AgSbSe3 in C2/m was studied in r2SCANh, where its mean atomic volume equals 27.4 Å³ per atom.
Within r2SCAN+rVV10, BiNdO2Cl2 in P4mm is found to have a mean atomic volume of 18.3 Å³ per atom.
Within r2SCAN+rVV10, smirnite (Bi2O5Te) is found to have a mean atomic volume of 16.3 Å³ per atom. Measurements on it find a volume of 16.48 Å³/atom (diffraction).
V3Y2O9 in P21 was studied in r2SCAN+U, where its mean atomic volume equals 11.4 Å³ per atom.
Within HSE06 hybrid DFT, ordered Cd0.2Zn0.8S in P3m1 is found to have a mean atomic volume of 21.0 Å³ per atom.
Zr15N16 in P-1 was studied in GGA-PBEsol, where its mean atomic volume equals 12.1 Å³ per atom.
stannite-type SnMgCu2Se4 was studied in HSE06 hybrid DFT, where its mean atomic volume equals 24.3 Å³ per atom.
Within r2SCAN meta-GGA, Mg31WC48 in Cm is found to have a mean atomic volume of 10.8 Å³ per atom.
InPt2U2 in P4/mbm was studied in r2SCAN meta-GGA, where its mean atomic volume equals 22.6 Å³ per atom.
Ag4CdGe2S7 in Cc (no spin) was studied in r2SCAN+rVV10, where its mean atomic volume equals 22.2 Å³ per atom. In experiments on Ag4CdGe2S7 (Cc), the volume is 22.37 Å³/atom (diffraction).
Within r2SCAN meta-GGA, PuAc6O12 in R-3 is found to have a mean atomic volume of 18.2 Å³ per atom.
Mg15BeTe8S8 in C2 was studied in HSEsol, where its mean atomic volume equals 26.4 Å³ per atom.
Within r2SCAN+rVV10, InBiTe in P-3m1 is found to have a mean atomic volume of 36.5 Å³ per atom.
Within r2SCANh, sinoite (Si2ON2) is found to have a mean atomic volume of 11.8 Å³ per atom. In experiments on it, the volume is 11.70 Å³/atom (diffraction).
Within GGA-PBEsol, Pr2Ni3Ga in R-3m is found to have a mean atomic volume of 16.9 Å³ per atom.
Within r2SCAN+rVV10, NbMgBr6 in P-31c is found to have a mean atomic volume of 29.2 Å³ per atom.